Calculated properties

| crystal | symmetry | system | experimental value | functional | remark | V/N [Å^3/atom] |
|---|---|---|---|---|---|---|
| SrPbTi₂O₆ | P4/mmm, no. 123 | under biaxial strain of -1% in the (001) plane | - | GGA-PBEsol | - | 11.8 |
| Ga₇Te₁₀ | R32, no. 155 | under biaxial strain of -1% in the (0001) plane | unstrained Ga7Te10 (R32): volume 31.10 Å³/atom (diffraction) | GGA-PBE | - | 32.8 |
| AlB₂N₂P | P3m1, no. 156 | - | - | PET-OMAD-S (machine-learned potential) | - | 9.4 |
| TiLi₂ | P6₃/mmc, no. 194 | - | - | SevenNet-0 (machine-learned potential) | - | 16.0 |
| GaVC2 | P3m1 | - | - | GGA-PBEsol | doubtful | 11.8 |
| BaPbZr₂O₆ | P4/mmm, no. 123 | - | - | WC | - | 14.5 |
| Hf₄Al₂CN | P3̄m1, no. 164 | under biaxial strain of -2.4% in the (0001) plane | - | PET-OMat-S (machine-learned potential) | - | 15.7 |
| Sc₃AlN₄ | R3̄m, no. 166 | uniaxial [112̄0] strain of -1.5% | - | PET-OMat-S (machine-learned potential) | - | 10.7 |